Crystal	Symmetry	Method	Computed electronic band gap [eV]	expt.
ZnBa$_{2}$H$_{2}$O$_{2}$	I4/mmm	HSE06	2.63	-
Li3Rh4AgCd4Sn4	P-42m	HSE06	0.00	-
MnSO$_{4}$	Cmcm	r2SCAN+U	4.85	-
MgZn3O4	P63mc	HSE06	3.20	MgZn3O4 (alloy, P63mc): band gap = 3.83 eV (film, optical absorption)
Mg$_{5}$GdSr$_{5}$NaO$_{12}$	P2$_{1}$/m	HSE06	4.25	-
VInF$_{3}$	Pm$\bar{3}$m	HSE06	2.23	-
NaCl-type LuH	-	r²SCAN	0.00	-
Sb$_{2}$O$_{8}$STe	P$\bar{1}$	HSE06	4.67	-